DFT results

zinc-blende CdSe (space group F-43m), (110) surface, 13.2 Å film
functional: WC
electron affinity: 4.7 eV
measured: CdSe (hexagonal, P63mc): electron affinity = 4.95 eV

Cd (cadmium metal) (space group Fm-3m)
functional: rSCAN
density of states within about 0.4 eV of the Fermi level: 0.362 states/eV per atom
elastic constant C11: 74.65 GPa
elastic constant C12: 40.68 GPa
elastic constant C44: -5.39 GPa

Ti4Fe8SnC3 (space group Pm-3m)
functional: PET-OMat-S (machine-learned potential)
formation energy: 0.4 eV/atom

HfSn2GeO8 (space group Immm)
functional: SevenNet-l3i5 (machine-learned potential)
volume: 12 Å³/atom

Al5GaAs6 (space group P31m)
functional: GFN1-xTB (tight binding)
volume: 22 Å³/atom

Ti4VN5 (space group Immm), (001) surface, 22.2 Å film
functional: DFT-LDA
density of states within about 0.2 eV of the Fermi level: 0.507 states/eV per atom

alpha-SnO (space group P4/nmm), sheet, 1 layer
functional: rev-vdW-DF2
mean distance to the nearest neighbour: 2.244 Å
height between the outermost atoms: 2.373 Å
lattice constant a: 3.810 Å

(0001) 4H-copper surface (space group P63/mmc), 14.5 Å film
functional: GGA-PBEsol
work function: 4.9 eV
measured: Cu (Fm-3m): work function = 4.4 eV (clean surface)

WTiC2 (space group P-6m2)
functional: GGA-PBEsol
density of states within about 0.2 eV of the Fermi level: 0.364 states/eV per atom
mean Fermi velocity: 6.143 10⁵ m/s

SrI2 (space group Pnma)
functional: PET-MAD-S 1.6+D3(BJ) (machine-learned potential)
volume: 42 Å³/atom
measured: volume = 42.38 Å³/atom (diffraction)

(11-20) delafossite PtCoO2 surface, 7.0 Å film
functional: PW91
work function: 4.4 eV

LaAlO3 (LAO) (space group I4/mcm), neutral fluorine interstitial, 40-atom cell
functional: GGA-PBE
net spin moment of the cell: 1 μB
largest spin moment on one atom: 0.420 μB

TaAs2 (tantalum diarsenide) (space group C2/m)
functional: GGA-PBE
volume: 18 Å³/atom

rock-salt SrS (space group Fm-3m), (001) surface, 9.0 Å film
functional: PET-OMAD-S (machine-learned potential)
surface energy: 0.4 J/m2

IrCoAl2 (space group P4/mmm)
functional: GGA-PBE
remark: doubtful: it includes the strain energy of another functional's geometry
formation energy: -0.7 eV/atom

(0001) β-silicon nitride surface, 5.9 Å film
functional: GGA-PBE
mean distance to the nearest neighbour: 1.669 Å
distance between the film's outermost nuclei: 4.847 Å
shortest distance between two atoms: 1.616 Å